Cd4MgS4Se (R3m, no. 160) / SG4 / energy of formation: -0.69 eV/atom
Rb3AuSeS (R3c, no. 161) / PBEsol (remark: doubtful) / hole mass (harmonic mean over directions): 3.922 m_e
Si3C (P-3m1, no. 164) / LDA / density of states within about 0.2 eV of the Fermi level: 0.207 states/eV per atom
Mg2SrS3 (P-3m1, no. 164) / PET-OMAD-S (machine-learned potential) / bulk modulus: 66 GPa
W2RhC (P63/mmc) / MACE-MPA-0 (machine-learned potential) (remark: without LO-TO splitting) / top optical phonon: 444 cm-1
LiTaIrAl (F-43m, no. 216), under an applied pressure of 12 GPa / r2SCAN / static permittivity: 28.8
Au2HgCl2Br2 (C2, no. 5), fixed Ag2HgCl2Br2 cell / HSE06 / calculated smallest direct gap: 3.091 eV
IrRuCu2Al4 (Cmm2, no. 35) / mBEEF / energy of formation: -0.70 eV/atom
SnGe6Si (I-4), +2% biaxial strain in the (001) plane / HSE06 / calculated smallest direct gap: 0.414 eV / energy relative to the unstrained cell: 7.620 meV/atom / mean in-plane stress, positive in tension: 2.485 GPa
Sc2SnP (Cmcm, no. 63) / HSE06 / calculated band gap: 0.00 eV
Rb3WS4 (I-43m, no. 217) / MS-B86bl / energy of formation: -0.91 eV/atom
TiNbMo4 (F-43m) / PBEsol (remark: without LO-TO splitting) / top optical phonon: 373 cm-1
BaCaSn3O8 (Cm, no. 8) / PBEsol / energy of formation: -2.16 eV/atom
t-hafnium oxide, under an applied pressure of 5 GPa / PBEsol / volume: 10.5 Å³/atom; vs lab value: HfO2 (P21/c) at ambient pressure: volume = 11.53 Å³/atom (diffraction)
ZnPt2In (Pmm2, no. 25), fixed MgPt2In cell / PET-OMat-S (machine-learned potential) / lowest optical phonon at the zone centre (negative if imaginary): 23.29 cm⁻¹
CoAgInSe3 (Cm, no. 8) / TASK (remark: not the ground state) / calculated band gap: 0.69 eV
Zr3GeO8 (Pmmm, no. 47) / PBEsol / static permittivity: 35.4
ScHfTaO6 (P42nm, no. 102), +4.5% strain along [100], no Poisson relaxation / r2SCAN / energy relative to the unstrained cell: 20.40 meV/atom / uniaxial stress, positive in tension: 11.71 GPa
SrRu2P2 (I4/mmm, no. 139) / PBEsol / volume: 17.8 Å³/atom
InGa3P3Sb (P3m1, no. 156) / PBEsol / volume: 23.4 Å³/atom
Xe (xenon) (P63/mmc, no. 194) / HSE06+BSE / binding energy of the lowest direct exciton: 1.569 eV / energy of the lowest bright exciton: 5.814 eV / refractive index at 589 nm with excitons: 1.599; vs lab value: Xe (fcc, Fm-3m): exciton binding energy = 1.02 eV (Wannier series Rydberg, fitted for n >= 2); Xe (solid, Fm-3m): refractive index = 1.443 (at 546.1 nm, solid at the triple point)
Zr2CoNi (P21/m, no. 11), -0.5% (001) biaxial strain / HSE06 / density of states within about 0.2 eV of the Fermi level: 0.632 states/eV per atom / energy relative to the unstrained cell: 0.553 meV/atom / mean in-plane stress, positive in tension: -0.842 GPa
CsRbH2 (R3m) / PBEsol+D4 / energy of formation: -0.25 eV/atom
full-Heusler HfRu2Sn / LDA / volume: 15.8 Å³/atom
Sc3Sb2Te (P-3m1, no. 164) / PBEsol / bulk modulus: 70 GPa
Mg5SSeTe3 (R3m, no. 160) / HSE06 (remark: without LO-TO splitting) / top optical phonon: 371 cm-1
SrMg2H6 (P4/mmm, no. 123), under an applied pressure of 12 GPa / MACE-MPA-0 (machine-learned potential) / lowest optical phonon at the zone centre (negative if imaginary): -181.3 cm⁻¹
MgSc3O (Pm-3m, no. 221) / PBEsol (remark: without LO-TO splitting) / top optical phonon: 420 cm-1
VNbRh6 (P4/mmm, no. 123) / r2SCAN / density of states within about 0.2 eV of the Fermi level: 0.509 states/eV per atom
Te4AsP3Cl4 (P3m1, no. 156) / PBEsol+D3 (remark: doubtful: it relaxed to a cell whose proportions differ from the given one's by over 8%) / hole mass (harmonic mean over directions): 0.878 m_e / highest zone-centre vibration of the computed cell: 340.5 cm⁻¹ / energy of mixing from TeAsCl and TePCl in the P3m1 structure: 2.092 meV/atom
IrCu2Al (F-43m, no. 216) / RPA@r2SCAN / energy of formation: -0.31 eV/atom
BaYAu2 (P4/mmm, no. 123) / r2SCAN / phonon-limited resistivity at 300 K: 31.1 μΩ cm